Computed values

Formula  Space group  Case  Theory  Remark  Result  experiment
cubic Li3Zn  Fm-3m  -  DFT (PBEsol)  -  density of electronic states g(E) within roughly 0.2 eV on either side of the Fermi level 0.452 states/eV per atom; ⟨vF⟩ 7.453 10⁵ m/s  -
2H-WSe2  P63/mmc  -  r²SCAN+D3(BJ)-ATM  -  lowest zone-center optical phonon frequency (negative if imaginary) 20.38 cm^-1  -
monoclinic Rb3Ge3Br2ClI6  Cm  -  DFT (PBEsol)  -  reciprocal of the direction-averaged inverse hole effective mass 0.072 m_e  -
tetragonal LiBeAs  P4/nmm  under biaxial strain of +0.75% in the (110) plane  GW (G₀W₀@PBE)  -  calculated band-gap energy 1.79 eV  -
vacancy-ordered double perovskite Cs2TeCl6  Fm-3m  +2% biaxial strain in the (001) plane, other dimensions held  r2SCAN meta-GGA  without LO-TO splitting  top zone-centre optical mode 277 cm^-1  unstrained Cs2TeCl6 (Fm-3m): highest zone-centre phonon 286 cm⁻¹ (powder, Raman)
trigonal ordered MoSSe0.5Te0.5  P3m1  -  LDA (VWN)  -  calculated minimum direct band gap 1.196 eV  -
thortveitite-type Mg2As2O7  C2/m  +2% uniaxial strain along [100]  r2SCAN meta-GGA  -  calculated minimum direct band gap 4.131 eV  -
trigonal Zn6S5Se  P3m1  -  LAK  doubtful: it includes the strain energy of another functional's geometry  enthalpy of formation -1.06 eV per atom  -
demicheleite-(Br) (bismuth sulfobromide)  -  +1.2% axial strain in the [010] direction  DFT-LDA  -  average electron effective mass 0.39 m_e  -
1T-tin diselenide  P-3m1  under biaxial strain of -1% in the (0001) plane  GW (G₀W₀@LDA)  -  calculated minimum direct band gap 1.521 eV  unstrained SnSe2 (P-3m1): smallest direct gap 1.62 eV (optical measurement)
monoclinic Ru3Sb4  C2/m  +2.25% axial strain in the [010] direction  DFT (PBE)  -  density of electronic states g(E) within roughly 0.2 eV on either side of the Fermi level 0.585 states/eV per atom  -
TiTe2  -  sheet  SevenNet-0 (machine-learned potential)  -  enthalpy of formation -0.75 eV per atom  -